Calculated properties

r2SCAN run on monoclinic Eu2O2(SO4) (europium oxysulfate) in C2/c, monoclinic finished: volume = 12.4 Å3/atom; vs experiment: volume = 12.36 Å³/atom (diffraction)